Calculated properties

compound; space group; system; functional; remark; result; measured
orthorhombic Sb2GeO5; Cmc21; +2.25% shear strain between [100] and [001]; HSE06@PBE; -; theoretical band gap Eg 3.38 eV; -
hexagonal WHfS2Te2; P-6m2; +0.5% biaxial strain in the (0001) plane; DFT (LDA); -; theoretical band gap Eg 0.00 eV; -
orthorhombic GeSc2Se2Te2; Imm2; at 3 GPa; DFT-PBE; -; "unit-cell edge length a 5.557 Å; lattice parameter b 5.715 Å; c 11.14 Å; density ρ 5.405 g/cm³; average nearest-neighbor distance 2.690 Å; smallest first-neighbour distance of germanium 2.605 Å"; -
CrPd3Co2O6; C2/m; -1.5% biaxial strain in the (001) plane; DFT-PBEsol; -; mean atomic volume 10.1 A^3/atom; -
monoclinic In3P2As; Cm; -1% biaxial strain in the (001) plane; PET-OMat-S+D3(BJ) (machine-learned potential); -; mean atomic volume 26.2 A^3/atom; -
cubic HfO2; -; -; LAK; doubtful: it includes the strain energy of another functional's geometry; ΔE (vs. P21/c phase) 98.85 meV per atom; -
MnFe2Ni9; P-3m1; +1.5% biaxial strain in the (0001) plane; DFT-PBE; -; (0001) out-of-plane strain -0.817 %; -
orthorhombic CoPt3Ni2Cu6; Pmm2; -2.4% biaxial strain in the (100) plane; DFT-PBEsol; -; "longest Ni bond length in the first coordination shell 2.700 Å; (100) out-of-plane strain 2.843 %"; -
trigonal ZrMoCN; P3m1; +3% uniaxial strain along [0001]; DFT-r2SCAN; -; "unit-cell edge length a 3.054 Å; c 5.799 Å; density ρ 7.556 g/cm³; average nearest-neighbor distance 2.234 Å; smallest first-neighbour distance of carbon 2.183 Å; longest C bond length in the first coordination shell 2.385 Å"; -
cubic perovskite CsPbI3; -; -; LDA (VWN); -; hole effective mass (harmonic mean over directions) 0.135 mₑ; -
hexagonal LaCrO3; P63/mmc; -; SevenNet-0 (machine-learned potential); -; "Voigt–Reuss–Hill shear modulus 43.29 GPa; E_VRH 117.4 GPa; ΔE (vs. Pm-3m phase) 137.8 meV per atom"; -
cristobalite-type BPO4; I-4; -1% uniaxial strain along [110]; DFT-r2SCAN; -; mean atomic volume 10.4 A^3/atom; unstrained BPO4 (I-4): volume = 10.38 Å³/atom (diffraction)
SbNbTe4; -; sheet, +1% uniaxial strain in its plane, at right angles to a shortest lattice vector; DFT-PBEsol; -; in-plane strain perpendicular to the loading direction -0.296 %; -
CaMoS2Cl; I-4m2; -3% uniaxial strain along [100]; DFT (LDA); -; "density of states N(E) averaged over approximately EF ± 0.2 eV 0.535 states/eV per atom; uniaxial normal stress (compression negative) -1.837 GPa"; -
orthorhombic MgCuPCl; Pmm2; at 3 GPa; DFT-r2SCAN; -; "density of states N(E) averaged over approximately EF ± 0.2 eV 0.215 states/eV per atom; mean carrier speed at the Fermi energy 5.043 10⁵ m/s"; -
rhombohedral BiFeO3; -; -; DFT-PBEsol; -; maximum local spin moment 3.610 μB; ordered moment = 3.8 μB (for Fe, approximate)